First-principles data

Calculations on FeB-type NiY with DFT-PBEsol yield an atomic volume of 19.3 A^3/atom. As measured, it has a volume of 20.34 Å³/atom (diffraction).
Calculations on PbNiTl₂Te₄ [I4̄2m] with DFT-PBEsol yield an atomic volume of 28.1 A^3/atom.
With DFT-r2SCAN, we obtain for Hf₂P [P6̄2m] (-1.5% biaxial strain in the (0001) plane) an atomic volume of 17.4 A^3/atom.
With DFT-PBE, we obtain for Co₆TbGe₆ [P6/mmm] an atomic volume of 13.6 A^3/atom.
With PET-OMAD-S (machine-learned potential), we obtain for rock-salt NaBr [Fm-3m] an atomic volume of 26.1 A^3/atom. In the lab, it shows a volume of 26.64 Å³/atom (diffraction).
Calculations on Ru [Fm-3m] with DFT-PBE yield an atomic volume of 13.8 A^3/atom. Experiment gives Ru (P63/mmc) a volume of 13.55 Å³/atom (diffraction).
With PET-OMat-S (machine-learned potential), we obtain for InCo₆ScN₂ [P4/mmm] (-2% biaxial strain in the (001) plane) an atomic volume of 11.1 A^3/atom.
Calculations on GeSi₄ [R3̄m] (-0.5% biaxial strain in the (0001) plane) with PET-OMat-S (machine-learned potential) yield an atomic volume of 20.8 A^3/atom.
With DFT-PBEsol, we obtain for AgLiCuS2 [I-4m2] (at 2 GPa) an atomic volume of 15.1 A^3/atom.
Calculations on BiNaO₂ [R3̄m] with DFT-PBEsol yield an atomic volume of 15.0 A^3/atom. When BiNaO2 (C2/c) is measured, the volume is 15.60 Å³/atom (diffraction).
With DFT-PBEsol, we obtain for α-quartz silicon dioxide an atomic volume of 12.9 A^3/atom. Experiment gives it a volume of 12.54 Å³/atom (diffraction).
With PET-MAD-S 1.6 (machine-learned potential), we obtain for PdPbS₂ [Imma] (at 2 GPa) an atomic volume of 21.3 A^3/atom.
With DFT-PBE, we obtain for Cd₃ZnO₄ [P4̄3m] (+1.5% uniaxial strain along [001]) an atomic volume of 15.8 A^3/atom.
Calculations on ZnCdS₂ [R3m] with DFT-PBEsol yield an atomic volume of 21.9 A^3/atom.
With PET-OMat-S (machine-learned potential), we obtain for CeBaO₂F₂ [R3m] an atomic volume of 16.9 A^3/atom.
With DFT-PBE, we obtain for NbTa₃O₁₀ [Pm] an atomic volume of 14.1 A^3/atom.
With RPBE, we obtain for L12-ordered Au₃Cu an atomic volume of 17.2 A^3/atom. When it is measured, the volume is 15.58 Å³/atom (diffraction).
With DFT-PBEsol, we obtain for barium zinc fluoride [Cmc2₁] (+1% uniaxial strain along [100]) an atomic volume of 14.8 A^3/atom. Measurements on unstrained BaZnF4 (Cmc21) find a volume of 14.79 Å³/atom (50 K, diffraction).
Calculations on LaZn2 [Imma] (at 6 GPa) with SevenNet-l3i5 (machine-learned potential) yield an atomic volume of 20.5 A^3/atom. As measured, LaZn2 (Imma) at ambient pressure has a volume of 23.00 Å³/atom (diffraction).
With DFT-PBEsol, we obtain for FeNi₃ [R3̄m] (+2% biaxial strain in the (0001) plane) an atomic volume of 10.9 A^3/atom. As measured, unstrained FeNi3 (Pm-3m) has a volume of 11.14 Å³/atom (diffraction).
Calculations on PbSnSeTe [P4/mmm] (-3% uniaxial strain along [001]) with rev-vdW-DF2 yield an atomic volume of 31.4 A^3/atom.
With PET-OMat-S (machine-learned potential), we obtain for WNi₃O₆ [R3] an atomic volume of 10.7 A^3/atom.
With DFT-PBE, we obtain for SnZnPAs [I2₁2₁2₁] (-1% biaxial strain in the (001) plane) an atomic volume of 24.5 A^3/atom.
Calculations on zinc gallium selenide [Fmm2] with PBE+D3(BJ) yield an atomic volume of 24.1 A^3/atom.